{"compound": "MoW2C", "space_group": "Cmcm", "method": "r²SCAN", "volume [Å³ per atom]": 13.0}
{"compound": "Ag2 Ca1 S2", "space_group": "P-3m1, no. 164", "system": "at 10 GPa", "method": "HSE06", "volume [Å³ per atom]": 18.5}
{"compound": "Be2 Pb2 S1 Se3", "space_group": "P3m1, no. 156", "method": "PBEsol", "volume [Å³ per atom]": 24.2}
{"compound": "N3 Nb1 Ta1 V1", "space_group": "P3m1, no. 156", "system": "(0001) biaxial strain, ε = +0.5%", "method": "r²SCAN", "volume [Å³ per atom]": 10.2}
{"compound": "Mo1 Pt2 S12 Sn2 W1", "space_group": "C2, no. 5", "method": "rev-vdW-DF2", "volume [Å³ per atom]": 21.0}
{"compound": "Hf1 Sc2 Zn6 Zr3", "space_group": "I4mm, no. 107", "system": "(001) biaxial strain, ε = -1%", "method": "PBEsol", "volume [Å³ per atom]": 17.7}
{"compound": "Sr3ZrTiRuO9", "space_group": "Amm2", "method": "PBEsol", "volume [Å³ per atom]": 12.6}
{"compound": "C6H4BBrO2", "space_group": "C2/c, no. 15", "system": "(001) biaxial strain, ε = -0.75%", "experiment": "unstrained C6H4BBrO2 (C2/c): volume 12.09 Å³/atom (120 K, diffraction)", "method": "r2SCAN+D3(BJ)", "volume [Å³ per atom]": 11.5}